First-principles data

* SrAlSiN$_{3}$ [#4]: r2SCAN meta-GGA crystallographic density D$_{x}$ 4.19 g cm⁻³, energy relative to competing phases 6 meV/atom, E$_{coh}$ per atom 5.54 eV/atom; vs lab value: SrAlSiN3 (orthorhombic, Cmc21): density 4.145 g/cm³ (calculated from X-ray cell)
* α-MgH2 [P42/mnm]: HSE06 hybrid DFT calculated bandgap energy 4.86 eV
* Ba$_{2}$MnSiO$_{6}$ [#26]: r²SCAN+U mean atomic volume 15.3 A^3/atom
* EuAl$_{2}$Sb$_{2}$O$_{7}$ [#155]: r2SCAN meta-GGA bulk modulus K 61 GPa
* MgMnO3 [R3c]: r²SCAN+U maximum on-site magnetic moment 2.65 μB, magnetization 0.74 T, energy gain of the FM state over the most stable alternative spin configuration 10 meV per magnetic atom; vs lab value: MgMnO3 (R-3): ordered moment 2.527 μB (for Mn, 3 K, powder neutron diffraction)
* EuMnSbH [#129]: r2SCAN meta-GGA maximum on-site magnetic moment 6.64 μB, magnetization 0.00 T, magnitude of the spin polarisation P at the Fermi energy 0.0 %, energy gain of the FM state over the most stable alternative spin configuration -129 meV per magnetic atom
* rubidium indium pyrophosphate [#14]: an optimally tuned hybrid with spin-orbit coupling calculated bandgap energy 8.07 eV
* BaAu$_{2}$SiS$_{4}$ [#23]: r²SCAN+rVV10 mean atomic volume 24.0 A^3/atom
* palladium(II) chloride [#12]: r²SCAN+rVV10 crystallographic density D$_{x}$ 4.34 g cm⁻³, E$_{coh}$ per atom 3.03 eV/atom; vs lab value: PdCl2 (orthorhombic, Pnnm): density 4 g/cm³ (291 K); PdCl2 (phase not stated): cohesive energy 2.83 eV per atom (heats of formation)
* GdAl2C2 [P-3m1]: r2SCAN meta-GGA enthalpy of formation -0.39 eV/atom
* Sc$_{3}$NiAl$_{3}$B$_{2}$ [#189]: r2SCAN meta-GGA crystallographic density D$_{x}$ 3.86 g cm⁻³, energy relative to competing phases 71 meV/atom, E$_{coh}$ per atom 5.07 eV/atom, D(E$_{F}$) 0.17 per eV per atom
* Ta$_{5}$PtB$_{3}$ [#63]: GGA-PBE enthalpy of formation -0.68 eV/atom
* NaVF$_{6}$ [#225]: r²SCAN+U, harmonic r2SCAN+U frequency of the lowest zone-center optical mode (imaginary reported as negative) -24 cm⁻¹, highest Γ-point phonon frequency without LO-TO splitting (r2SCAN+U) 688 cm⁻¹, minimum phonon frequency over cell-doubling q-points calculated with r2SCAN+U (negative values indicate imaginary modes) -24 cm⁻¹, r2SCAN+U most negative phonon frequency (0 if no imaginary modes) -24 cm⁻¹, upper limit of the r²SCAN+U phonon spectrum 765 cm⁻¹
* LiFeF$_{4}$ [#2]: r²SCAN+U net magnetization 0.28 μ_B/atom
* sodium tetrafluoroborate [#215]: DD-r²SCANH lowest direct band-to-band transition energy minus band gap in DD-r2SCANH 0.43 eV
* Rh$_{12}$As$_{7}$ [#174]: GGA-PBE mean atomic volume 14.8 A^3/atom